Computed values

Q: What does PET-OMat-S (machine-learned potential) give for Zr2Ni2In (space group P4/mbm)?
A: The volume is 17 Å³ per atom.

Q: What does DFT (PBE) give for Cd2RuLi (space group Fm-3m)?
A: The volume is 17 Å³ per atom.

Task: estimate the DFT (PBEsol) result for Zr2MgPbO6 (space group R3m).
Answer: volume 14 Å³ per atom

Q: What does DFT (PBEsol) give for NiCo3Fe (space group R3m)?
A: The volume is 11 Å³ per atom.

Task: estimate the DFT (PBE) result for Si6Ge3CSn2 (space group Cm) (-2.25% biaxial strain in the (001) plane).
Answer: volume 21 Å³ per atom

Q: What does MACE-MPA-0 (machine-learned potential) give for ZrHfN2O (space group Cm)?
A: The volume is 12 Å³ per atom.

Q: What does DFT (PBEsol) give for SnPbSeTe (space group R3m)?
A: The volume is 30 Å³ per atom.

Q: What does DFT (r2SCAN) give for AlN (space group Fm-3m) (at 6 GPa)?
A: The volume is 8 Å³ per atom.
As measured, AlN (P63mc) at ambient pressure has a volume of 10.43 Å³/atom (diffraction).